crystal, symmetry, system, functional, result, experimental value
TiGeO4, Cmmm, -, rigid-ion Morse (force field), mean atomic volume 9.9 Å3/atom, -
trirutile magnesium antimonate, -, -1.5% biaxial strain in the (001) plane, DFT (PBE), mean atomic volume 11.4 Å3/atom, unstrained MgSb2O6 (P42/mnm): volume 10.97 Å³/atom (diffraction)
RhCoAl2, P4/mmm, -, DFT (PBE), unit-cell edge length a 2.940 Å; length of lattice vector c 5.829 Å; ρ 7.114 g/cc; average nearest-neighbour interatomic distance 2.517 Å, -
ordered In0.5Ga0.5S, P-6m2, +4.5% biaxial strain in the (0001) plane, MACE-MPA-0+D3(BJ) (machine-learned potential), ΔE vs. the undeformed cell 30.16 meV/atom; half-trace of the in-plane stress tensor (compression negative) 4.096 GPa, -
BiSbSeTe2, R3m, -, PET-OMat-S+D3(BJ) (machine-learned potential), K0 44 GPa, -
TeMoO6, P4/mbm, -, SevenNet-0 (machine-learned potential), mean atomic volume 13.5 Å3/atom, -
ZrOSe, P-4m2, on the lattice of ZrOS, DFT (PBEsol), electron effective mass 0.40 m_0, -
ordered Sn0.5Ge0.5, P2, -, SevenNet-l3i5 (machine-learned potential), mean atomic volume 23.9 Å3/atom, -
Ti4CN3, C2/m, +1.6% uniaxial strain along [100], DFT-LDA, mean atomic volume 9.4 Å3/atom, -
CdHgTe2, P3m1, -, Stillinger-Weber (force field), mean atomic volume 33.8 Å3/atom, -
CdCl2-type cobalt(II) chloride, -, -2.25% biaxial strain in the (0001) plane, rev-vdW-DF2, highest spin moment of any atom 2.468 Bohr magnetons; ΔE vs. the undeformed cell 6.607 meV/atom; half-trace of the in-plane stress tensor (compression negative) -2.176 GPa, "unstrained CoCl2 (rhombohedral, R-3m): ordered moment 3.1 μB (for Co, neutron diffraction)"
HfGe2SiO8, Cmm2, -, DFT (PBEsol), E_form -2.34 eV per atom, -